* CsCl-type CsI: B3LYP (remark: without LO-TO splitting) highest phonon wavenumber at q = 0 (without LO–TO splitting) 40 cm⁻¹ [lab value: highest zone-centre phonon 63.71 cm⁻¹ (measured phonon dispersion)]
* 1T-ZrSe2 (space group P-3m1): r²SCAN+rVV10 (remark: without LO-TO splitting) highest phonon wavenumber at q = 0 (without LO–TO splitting) 251 cm⁻¹
* NaNO2 (space group Imm2): rVV10 (remark: without LO-TO splitting) highest phonon wavenumber at q = 0 (without LO–TO splitting) 1286 cm⁻¹ [lab value: highest zone-centre phonon 1320 cm⁻¹ (ferroelectric, 298 K, A1 internal mode nu1, only TO modes listed)]
* Be (space group P63/mmc): r²SCAN+D3 (remark: without LO-TO splitting) highest phonon wavenumber at q = 0 (without LO–TO splitting) 736 cm⁻¹